Computed values

MACE-MPA-0 (machine-learned potential) gives magnesium cobalt nickel oxide (Mg<sub>5</sub>CoNi<sub>2</sub>O<sub>8</sub>) (P4/mmm, tetragonal) (remark: not the ground state) an elastic constant C<sub>44</sub> of 99.92 GPa, a Voigt-Reuss-Hill Poisson ratio ν<sub>VRH</sub> of 0.242, a longitudinal sound speed in the polycrystalline material of 7.588 km s⁻¹, an isotropic aggregate V<sub>S</sub> of 4.429 km s⁻¹ and a Debye temperature from elastic constants of 684.6 K.
rev-vdW-DF2 predicts that tungsten trisulfide (Pbcn, orthorhombic) (0.5 GPa) has a d<sub>max</sub> from S to its first coordination shell of 2.339 angstrom and a volumetric strain of -2.050 %.
DFT-r2SCAN gives Ti2MnCdC (I4/mmm) (on the lattice of Sc2MnCdC) a calculated energy gap of 0.00 eV.
rev-vdW-DF2 predicts that Mo<sub>2</sub>Se<sub>4</sub>TaTe<sub>2</sub> (P3m1, trigonal) has an electronic density of states near the Fermi level (within about 0.2 eV) of 0.529 states/eV per atom.
DFT-r2SCAN gives Al<sub>2</sub>B<sub>3</sub>In<sub>3</sub>P<sub>8</sub> (P222, orthorhombic) (under biaxial strain of +2% in the (010) plane) an a of 5.322 angstrom, a cell length b of 5.161 angstrom, a length of lattice vector c of 11.02 angstrom, a mass per unit volume of 3.723 g/cc, a mean distance to the closest neighbouring atom of 2.193 angstrom and a shortest P nearest-neighbour distance of 2.026 angstrom.
MACE-MPA-0 (machine-learned potential) predicts that the Ru-Ir-Ag compound RuIr<sub>6</sub>Ag<sub>3</sub> (P3m1, trigonal) has a Hill shear modulus of 79.27 GPa, a Young's modulus (Voigt–Reuss–Hill average) of 212.6 GPa, an elastic constant C<sub>11</sub> of 440.6 GPa, an elastic constant C<sub>12</sub> of 189.1 GPa, an elastic constant C<sub>13</sub> of 122.0 GPa and an elastic constant C<sub>33</sub> of 309.6 GPa.
optB88-vdW predicts that VCoGe2 (P4/nmm) (+0.5% biaxial strain in the (001) plane) has a calculated energy gap of 0.00 eV.
HSE03 gives LaNdBiO2 (P4/mmm) a maximum site-projected spin moment of 2.829 μ_B.
RPA@r2SCAN gives the Pd-Ag-Zn-Al compound PdAgZnAl (F-43m, cubic) an E<sub>form</sub> of -0.41 eV/atom.
vdW-DF gives As<sub>2</sub>Br<sub>2</sub>MoW (P3m1, trigonal) (under biaxial strain of +2% in the (0001) plane) a calculated direct band gap of 0.773 eV.
DFT-HSE06 predicts that zinc-blende aluminum nitride (6 GPa) has a volume of 10.1 Å³ per atom. Experiment gives AlN (P63mc) at ambient pressure a volume of 10.43 Å³/atom (diffraction).
DFT-PBEsol predicts that the Ta-Mo compound TaMo<sub>15</sub> (Pm-3m, cubic) has a lowest optical phonon frequency at Γ (imaginary shown as negative) of 132.5 cm^-1.